First-principles data

We ran r2SCAN meta-GGA on MgCd2Zn2O5 (space group R3m) (ε_biax = -1% in the (10-10) plane) (remark: without LO-TO splitting) and found that its highest-frequency Γ mode without LO–TO splitting is 636 cm-1.
We ran r2SCAN meta-GGA on MgCaO2 (space group R3m) (at 4 gigapascals) and found that its cell parameter a is 3.391 angstrom, its cell length c is 17.06 angstrom, its density is 2.827 g cm⁻³, its ⟨dNN⟩ is 2.017 angstrom and its mean distance between the calcium site and the 4 closest atoms is 2.174 angstrom.
We ran vdW-DF3-opt2 on Rb2NaP (space group P63/mmc) and found that its average volume per atom is 33.2 Å3/atom.
When TeP2O6F2 (space group P-3) (ε_biax = +1% in the (0001) plane) is calculated with r2SCAN+D3(BJ), the average volume per atom is 14.3 Å3/atom.
We ran SevenNet-0 (machine-learned potential) on CaLaZnNbO6 (space group P1) and found that its bulk modulus K is 132 GPa.
We ran HISS on Ba2CdB2O6 (space group C2/m) and found that its average volume per atom is 13.5 Å3/atom.
When AlFeB2O6 (space group R-3) is calculated with r2SCAN meta-GGA (remark: not the ground state), the max. atomic spin moment ms is 4.142 μB.
We ran r2SCAN meta-GGA on Sr2PbSiCl2 (space group C2/c) and found that its maximum phonon frequency at Γ (simulation cell) is 323.7 cm-1.
We ran HSE06 hybrid DFT on Zn3Si5 (space group R-3m) (same cell size and shape as Zn3Ga5) and found that its computed E_gap is 0.00 eV.
We ran mBEEF on In4AlP4Bi (space group Imm2) (remark: doubtful: it includes the strain energy of another functional's geometry) and found that its ΔEf is -0.28 eV per atom.
We ran HSE06 hybrid DFT on CrMo3Ru2 (space group R-3m) and found that its computed E_gap is 0.00 eV.
When Ba2CaCl6 (space group P-62m) is calculated with PET-OMat-S (machine-learned potential), the G_VRH is 13.94 GPa, the isotropic Young's modulus in the Voigt–Reuss–Hill (VRH) scheme is 37.03 GPa, the elastic stiffness c11 is 53.04 GPa, the elastic stiffness c12 is 31.27 GPa, the elastic stiffness c13 is 25.57 GPa and the elastic stiffness c33 is 52.26 GPa.
When Mn5Pt (space group Cmmm) is calculated with PET-OMat-S (machine-learned potential), the softest optical mode frequency at q = 0 (negative if unstable) is 55.27 cm-1.
We ran DFT-LDA on LiInTe2 (space group P-3m1) (uniaxial [11-20] strain of -1.5%) and found that its strain-induced change in total energy is 1.141 meV atom⁻¹ and its longitudinal stress in uniaxial tension (+) or compression (−) is -0.912 GPa.
We ran SevenNet-0 (machine-learned potential) on LaZnAs (space group P3m1) and found that its average volume per atom is 22.8 Å3/atom.
When Cd2SiTe4 (space group I-42m) is calculated with DFT-LDA, the electron band mass is 0.75 mₑ.
We ran HSE06+D3 on AsSeCl (space group P3m1) (at 3 gigapascals) and found that its cell parameter a is 3.637 angstrom, its cell length c is 5.774 angstrom, its density is 4.755 g cm⁻³, its ⟨dNN⟩ is 2.589 angstrom, its shortest Se nearest-neighbour distance is 2.545 angstrom and its maximum distance from Se to its first-shell neighbors is 2.545 angstrom.
We ran DFT (PBEsol) on MgSc2O4 (space group Imma) and found that its Debye temperature (elastic) is 613.4 K.
When HfZr4S3Se7 (space group P3m1) is calculated with HSE12s, the computed direct gap Eg,dir is 1.685 eV.
When 2H-MoTe2 (uniaxially strained by +2.25% along [1-100], zero transverse strain) is calculated with HSE12s, the computed E_gap is 0.99 eV. Experiment gives unstrained MoTe2 (2H, P63/mmc) a band gap of 0.88 eV (300 K, infrared measurement at ambient conditions).
We ran PET-OMAD-S (machine-learned potential) on ScZrRhCu (space group F-43m) (ε_biax = +2.25% in the (001) plane) (remark: without LO-TO splitting) and found that its highest-frequency Γ mode without LO–TO splitting is 246 cm-1.
When BaTe (space group Pm-3m) (at 1.5 GPa) is calculated with PBEsol+D3(BJ), the average volume per atom is 33.7 Å3/atom. In experiments on BaTe (Fm-3m) at ambient pressure, the volume is 42.62 Å³/atom (diffraction).
When R-Nb2O5 (uniaxial [001] strain of -3%) is calculated with PET-OMat-S (machine-learned potential), the average volume per atom is 14.4 Å3/atom. Experimentally, unstrained Nb2O5 (C2/m) has a volume of 14.64 Å³/atom (diffraction).
When SnZrI4Cl2 (space group P-1) is calculated with DFT (PBEsol), the directional harmonic mean hole mass ⟨1/mh*⟩⁻¹ is 0.618 mₑ, the G_VRH is 8.22 GPa, the isotropic Young's modulus in the Voigt–Reuss–Hill (VRH) scheme is 20.48 GPa, the maximum phonon frequency at Γ (simulation cell) is 267.4 cm-1, the ΔE_mix vs. R-3 SnZrCl6 and R-3 SnZrI6 is 18.39 meV atom⁻¹ and the isotropic Poisson ratio (VRH) is 0.246.
We ran DFT (PBEsol) on Cd3Be2SSe4 (space group R3m) (remark: without LO-TO splitting) and found that its highest-frequency Γ mode without LO–TO splitting is 544 cm-1.
We ran DFT (PBEsol) on Nb3Cr (space group Immm) and found that its electronic density of states near the Fermi level (within about 0.2 eV) is 1.081 states/eV per atom, its average electron speed at the Fermi level is 4.170 10⁵ m/s, its G_VRH is 23.17 GPa, its isotropic Young's modulus in the Voigt–Reuss–Hill (VRH) scheme is 66.88 GPa, its isotropic Poisson ratio (VRH) is 0.443 and its vL (polycrystal) is 5.138 km/s.
When ZrNi2As2 (space group P-3m1) is calculated with DFT-LDA, the ΔEf is -0.70 eV per atom.
We ran HSE06 hybrid DFT on Cu2RhAl3 (space group Cmmm) (remark: without LO-TO splitting) and found that its highest-frequency Γ mode without LO–TO splitting is 335 cm-1.
When Co2SbAsO2 (space group P21) is calculated with DFT (PBEsol), the ΔEf is -0.61 eV per atom.
We ran HSE06 hybrid DFT on Mg3Zn4Se7 (space group R3m) and found that its average volume per atom is 24.5 Å3/atom.
We ran AM05 on CaCuSi2 (space group P63/mmc) (remark: doubtful: the k-mesh, or the interpolation on it, may be too coarse) and found that its electronic density of states near the Fermi level (within about 0.2 eV) is 0.316 states/eV per atom.
We ran PET-OMat-S (machine-learned potential) on ZrTiNb2N2 (space group Pm) (remark: without LO-TO splitting) and found that its highest-frequency Γ mode without LO–TO splitting is 572 cm-1.